Computed values

Formula; Symmetry; System; experiment; Functional; Remark; Result
Rh4BiP3S4; P1; 42% unlike-species pairs, P1 ordering; -; LDA; -; hole effective mass mh* harmonically averaged over directions 0.446 m0
HfSSe; P63mc; -; -; r2SCAN+rVV10; -; electron effective mass m* 0.57 m0
thallium iron fluoride Tl2FeF5; P4/mmm; -; -; mBEEF; -; computed bandgap 2.46 eV
intermetallic Pd2PtNi3; R-3m; -; -; r2SCAN; -; "near-Fermi-level density of states (DOS, window half-width ≈ 0.4 eV) 0.924 states/eV per atom; electron spin polarization in an energy window around EF -59.52 %; largest local magnetic moment (spin contribution) 0.979 μB"
MnGeSe4; C2/m; spins alternating (010) planes; -; r2SCAN+rVV10; -; magnetization M 0.00 Bohr magnetons per atom
SnTi3C2Se2; P3m1; -; -; r2SCAN; -; computed bandgap 0.00 eV
elemental selenium; C2/m; external pressure of 8 GPa; Se (hexagonal, P3121) at ambient pressure: density = 4.8 g/cm³ (300 K); rVV10; doubtful: the k-mesh, or the interpolation on it, may be too coarse; "density ρ 5.934 g/cm^3; mean NN distance 2.285 angstrom; minimum pair distance r_min around Se sites 2.285 angstrom"
intermetallic Hf3Sn; Pm-3m; -; -; PBEsol; -; atomic volume 21.0 A^3/atom
lead monotelluride; P63/mmc; input structure: wurtzite (B4); PbTe (Fm-3m): volume = 33.60 Å³/atom (diffraction); LDA; -; atomic volume 40.8 A^3/atom
B-Ta2O5; C2/c; +1.5% biaxial strain in the (001) plane, other dimensions held; -; HSE06; -; "mean NN distance 1.898 angstrom; smallest first-neighbour distance of oxygen 1.837 angstrom; d_max from O to its first coordination shell 2.160 angstrom"
intermetallic Co4ZnIn3; P4/mmm; -; -; PET-OMat-S (machine-learned potential); -; K0 131 GPa
COTe; R3m; under uniaxial strain of +2% in the [11-20] direction, other dimensions fixed; -; r2SCAN+D3(BJ); "doubtful: the differences between the cells may be largely numerical noise or rounding; without LO-TO splitting"; top zone-centre optical mode 1976 1/cm
IrTl2BiO8; Cmmm; -; -; LAK; -; "near-Fermi-level density of states (DOS, window half-width ≈ 0.4 eV) 0.089 states/eV per atom; electron spin polarization in an energy window around EF 57.54 %; largest local magnetic moment (spin contribution) 1.224 μB"
hafnium titanium bismuth arsenide Hf3TiBi2As2; P3m1; -; -; optB88-vdW; -; formation energy -0.62 eV per atom
C5H10N2O7P2; P-1; external pressure of 4 GPa; -; r2SCAN+D3(BJ); -; hole effective mass mh* harmonically averaged over directions 3.016 m0
V5C3P2; R-3m; -; -; SOGGA; -; atomic volume 10.3 A^3/atom
zinc metasilicate; Ibam; uniaxial strain ε = +1% along [001]; -; DD-r2SCANH; -; computed bandgap 7.72 eV
intermetallic Nb4Mn3Fe; Pmmm; -1.6% isotropic strain within the (010) plane; -; PBEsol; -; "unit cell dimension a 2.983 angstrom; unit cell dimension b 4.352 angstrom; unit cell dimension c 8.396 angstrom; density ρ 9.024 g/cm^3; mean NN distance 2.572 angstrom; smallest first-neighbour distance of manganese 2.568 angstrom"
monoclinic aluminum orthoniobate; -; uniaxial strain ε = -0.8% along [010]; -; PBEsol; doubtful; electron effective mass m* 1.30 m0
potassium indium bromide K3In2Br5; I4/mmm; -3.6% isotropic strain within the (100) plane; -; PBEsol; -; computed bandgap 1.18 eV
intermetallic Pt2AgSn4; R-3m; -; -; SCAN; -; computed bandgap 0.00 eV
vanadium tungsten boride VWB4; Pmmm; uniaxial strain ε = +1% along [100]; -; r2SCAN+SOC; -; "near-Fermi-level density of states (DOS, window half-width ≈ 0.2 eV) 0.418 states/eV per atom; elastic strain energy 1.423 meV/atom; applied uniaxial stress (σ > 0 for tension) 5.460 GPa"
Na2Rb2TeSe; Imma; -; -; r2SCANh; -; computed bandgap 2.80 eV
intermetallic ZnCu2Ag; P4/mmm; -; -; HSE06; -; Debye temperature ΘD from the average sound velocity 287.8 K
strontium orthoplumbate; I4/mmm; keeping the Sr2SnO4 lattice; -; HSE06; -; "mean NN distance 2.143 angstrom; mean distance between the lead site and the 6 closest atoms 2.065 angstrom"
Fe2Co9Cu; P4/mmm; -; -; r2SCAN; -; magnetization M 1.82 Bohr magnetons per atom
dibismuth tetroxide; I41/amd; -; BiO2 (C2/c): band gap = 2.0 eV (powder); HSE12; -; computed bandgap 0.00 eV
magnesium cadmium mercury telluride MgCdHgTe3; C2221; -; -; PBEsol+D3(BJ); -; formation energy -0.32 eV per atom
manganese silicide Mn3Si4; I4/mmm; antiferromagnetic order between adjacent (110) planes; -; PBEsol; doubtful; largest local magnetic moment (spin contribution) 0.000 μB
Al5N3PAs; C2221; -; -; r2SCAN; -; computed bandgap 0.49 eV
C7Cl9N; Fdd2; -; -; rVV10; -; computed bandgap 3.27 eV
Cs2BaSn2Te4; C2/m; -; -; r2SCAN; -; formation energy -1.07 eV per atom